Computed values

| crystal | space group | system | method | theoretical minimum direct band gap [eV] | experiment |
|---|---|---|---|---|---|
| Cd3Hg2Te5 | R3m | - | r²SCAN | 0.251 | - |
| gamma-Ge3N4 | Fd-3m | - | HSE06 | 3.534 | - |
| monoclinic GaAl₂BAs₄ | Pm | - | HSE06 | 1.475 | - |
| tetragonal Hg₄SSe₂Te | I-42m | - | HISS | 0.207 | - |
| BaSnF6 | R-3m | - | vdW-DF2 | 4.394 | - |
| wurtzite CdTe | P63mc | - | PBEsol0 | 1.895 | CdTe (P63mc): band gap 1.47 eV (film, UV-Vis absorption) |
| orthorhombic zinc metavanadate | Amm2 | +2% biaxial strain in the (001) plane | DD-r2SCANH | 4.667 | unstrained ZnV2O6 (C2/m): smallest direct gap 2.6 eV (powder, diffuse reflectance) |
| trigonal thallium copper sulfide (TlCu₃S₂) | P-3m1 | - | HLE16 | 2.679 | - |
| rhombohedral magnesium indium tin oxide (MgIn₂SnO₆) | R3 | - | HSE06 | 3.518 | - |
| cubic lithium tantalum osmium germanide (LiTaOsGe) | F-43m | - | r²SCAN | 1.941 | - |
| tetragonal lead disulfide | I4/mcm | - | LAK | 1.393 | - |
| tetragonal ZnBAlS₄ | I-4 | - | HSE06 | 4.116 | - |
| rhombohedral La₂SeF₂Cl₂ | R-3m | +2.4% uniaxial strain along [1-100] | rVV10 | 2.466 | - |
| PbGe2Te3 | Cm | -2% biaxial strain in the (001) plane | HSE06 | 1.241 | - |
| monoclinic GaAlInB₂N₅ | Cm | -0.8% biaxial strain in the (001) plane | GW (G0W0 from r2SCAN) | 3.324 | - |
| trigonal GaAlBAs₃ | P3m1 | - | SCAN | 0.542 | - |